DFT results

| Crystal | Space group | System | Theory | Volume per atom [Å³/atom] | observed |
|---|---|---|---|---|---|
| trigonal Cl$_6$GaMgTl | P312, trigonal | - | r²SCAN | 27.7 | - |
| rhombohedral CaCl$_6$Na$_2$Sn | R3, rhombohedral | - | r²SCAN | 27.1 | - |
| CdI2-type hafnium diselenide | - | +0.5% strain applied along the [0001] axis | rev-vdW-DF2 | 24.9 | - |
| cubic RhSn$_2$ | Fm-3m, cubic | -1% biaxial strain parallel to (001) | HSE06 | 20.8 | unstrained RhSn2 (I4/mcm): volume = 19.37 Å³/atom (diffraction) |
| orthorhombic PdSi$_2$Ti$_2$ | Immm, orthorhombic | - | r²SCAN | 14.9 | - |
| Au2CrO2 | P-3m1 | -1% biaxial strain in the (0001) plane | r²SCAN | 12.9 | - |
| rhombohedral As$_4$Th$_3$ | R-3m, rhombohedral | - | PBEsol | 26.1 | - |
| cubic I$_6$Rb$_2$Se | Fm-3m, cubic | - | r²SCAN | 42.3 | - |
| orthorhombic CuNiZn | Imma, orthorhombic | - | r²SCAN | 12.3 | - |
| rhombohedral InO$_8$Sc$_3$Zn$_2$ | R-3m, rhombohedral | - | r²SCAN | 12.1 | - |
| tetragonal AuGeLaZn$_2$ | I4mm, tetragonal | - | vdW-DF-C09 | 19.7 | - |
| hexagonal Al$_3$Ge$_2$PdSr$_3$ | P-62m, hexagonal | - | PBEsol | 22.4 | - |